DFT results

compound; symmetry; theory; remark; volume per atom [Å3/atom]; experiment
Zr2Sn2S7Se; Pm; r²SCAN+D3(BJ); -; 23.5; -
orthorhombic Al4CuAgPt2; Pmm2; r²SCAN; -; 14.8; -
tetragonal AgMgRbTe2; I-4m2; r²SCAN; -; 32.3; -
BaCuO2; P3121; MACE-MPA-0 (machine-learned potential); -; 16.8; -
rhombohedral Y3LaBa3O9; R3; GGA-PBEsol; -; 17.3; -
monoclinic Ti2Ga3AlO10; Cm; MACE-MPA-0 (machine-learned potential); -; 11.3; -
hexagonal AlIrLa; P-62m; PET-OMat-S (machine-learned potential); -; 21.1; -
A15 Nb3Sn; Pm-3n; SevenNet-l3i5 (machine-learned potential); -; 19.0; volume 18.33 Å³/atom (diffraction)
β-technetium trichloride; -; r²SCAN+D3(BJ); -; 21.5; volume 21.35 Å³/atom (100 K, diffraction)
cubic Cu3W4YO12; Im-3; GGA-PBEsol; -; 10.7; -
monoclinic Sn2CuAg8; C2/m; GGA-PBEsol; -; 17.2; -
ErCoC; P42/mmc; r²SCAN; doubtful; 14.7; -